First-principles data

| crystal | space group | system | method | remark | result | lab value |
|---|---|---|---|---|---|---|
| La<sub>6</sub>In<sub>2</sub>O | Fm-3m | La<sub>In</sub><sup>0</sup>, 36-atom cell | r²SCAN+SOC | - | density of states within about 0.4 eV of the Fermi level 1.105 states/eV per atom | - |
| Co3NiAl4 | P4/mmm | - | r²SCAN+rVV10 | - | density of states within about 0.4 eV of the Fermi level 0.361 states/eV per atom; spin polarisation near the Fermi level 25.90 %; largest spin moment on one atom 0.628 μB | - |
| Cu<sub>2</sub>Bi<sub>2</sub>O<sub>2</sub>SSe | P4mm | nanosheet, 3 layers | MACE-MPA-0+D3(BJ) (machine-learned potential) | - | cleavage energy 2.30 J/m² | - |
| ordered Ga<sub>0.25</sub>Al<sub>0.75</sub>P<sub>0.75</sub>As<sub>0.25</sub> | - | (11-20)-oriented film, about 10 Å thick (on the ordered crystal's own axes) | HISS+SOC | - | calculated band gap 2.58 eV | - |
| NbRu3Al2 | P4/mmm | neutral Nb vacancy, 24-atom cell | r²SCAN | doubtful | density of states within about 0.4 eV of the Fermi level 0.688 states/eV per atom | - |
| Sr<sub>3</sub>FeN<sub>3</sub> | P6<sub>3</sub>/m | Bi<sub>Sr</sub>, 1 in 12 | MACE-MPA-0 (machine-learned potential) | - | substitution energy 1.93 eV | - |
| Rh<sub>2</sub>PdZn<sub>9</sub> | P4/mmm | V<sub>Zn</sub><sup>0</sup> (site 4 of 4), 48-atom cell, from the pure elements | r²SCAN | - | defect formation energy 0.92 eV | - |
| ordered Ta<sub>0.8</sub>Nb<sub>0.2</sub>W | P4/mmm | (101) face, 9.4 Å film | GGA-PBEsol | - | density of states within about 0.2 eV of the Fermi level 0.817 states/eV per atom | - |
| fergusonite lanthanum niobate | - | Ge<sub>Nb</sub>, 1 in 4 | r²SCAN | - | calculated widest gap near the Fermi level 4.424 eV; calculated gap between filled and empty levels 0.000 eV | LaNbO4 (C2/c): optical gap = 4.35 eV (from a fit that allows for excitons, at an unstated temperature, by diffuse reflectance, on a powder) |
| MgPt<sub>2</sub>Ga | P6<sub>3</sub>/mmc | V<sub>Ga</sub><sup>0</sup>, 32-atom cell, from the pure elements | OFR2 | doubtful: it includes the strain energy of another functional's geometry | defect formation energy 2.63 eV | - |
| ordered In<sub>0.5</sub>Ga<sub>0.5</sub>P<sub>0.75</sub>As<sub>0.25</sub> | P3m1 | (11-20) face, 8.0 Å film | GGA-PBEsol | - | surface energy 0.54 J/m² | - |
| HfZrMoIr | F-43m | - | r²SCAN | - | density of states within about 0.4 eV of the Fermi level 0.802 states/eV per atom | - |
| hafnium indium carbide | R3m | - | r²SCAN-L | - | density of states within about 0.2 eV of the Fermi level 0.244 states/eV per atom; mean Fermi velocity 6.203 10⁵ m/s | - |
| TiCoNiCu | P4mm | - | PBEsol+DMFT | - | calculated band gap 0.00 eV | - |
| Sr2TeH2 | I4/mmm | (100) surface, 6.2 Å film | r²SCAN | - | work function 3.24 eV | - |
| Ba<sub>3</sub>Mg<sub>2</sub>Cu<sub>2</sub>Sb<sub>4</sub> | P-3m1 | V<sub>Ba</sub><sup>0</sup> (9-fold site), 44-atom cell | GGA-PBEsol | doubtful | net spin moment of the cell 0.489 μB; largest spin moment on one atom 0.034 μB | - |
| La4P3F | Cmmm | Se substituting for P (site 2 of 2), 1 in 12 | optB88-vdW | doubtful: the cells may differ in a second way, such as a distortion that only some of them made, so their differences needn't come from the stated change | density of states within about 0.4 eV of the Fermi level 0.423 states/eV per atom | - |
| Ag5F4Br | I4/m | (100) surface, 7.8 Å film | HSEsol | doubtful: the cells may differ in a second way, such as a distortion that only some of them made, so their differences needn't come from the stated change | calculated band gap 2.07 eV | - |
| BaIrIn<sub>4</sub> | Pmma | - | HISS | - | density of states within about 0.4 eV of the Fermi level 0.286 states/eV per atom | - |
| RbCaCl3 | R3c | neutral Cl vacancy, 30-atom cell | r²SCAN | - | calculated widest gap near the Fermi level 4.021 eV; calculated gap between filled and empty levels 0.790 eV | - |
| niobium digermanide | P3<sub>2</sub>12 | Bi<sub>Ge</sub>, 1 in 18 | r²SCAN | - | density of states within about 0.4 eV of the Fermi level 0.344 states/eV per atom | - |
| ScPdAuZn | F-43m | (110) face, 9.0 Å film | HISS+SOC | doubtful: the k-mesh, or the interpolation on it, may be too coarse | density of states within about 0.2 eV of the Fermi level 0.357 states/eV per atom | - |
| Nb<sub>8</sub>RuAl<sub>3</sub>C<sub>4</sub> | Imm2 | V<sub>C</sub><sup>0</sup> (site 2 of 2), 32-atom cell, from the pure elements | r²SCAN | - | defect formation energy 2.79 eV | - |
| LaScC | Pmmn | - | r²SCAN+SOC | - | calculated band gap 0.00 eV | - |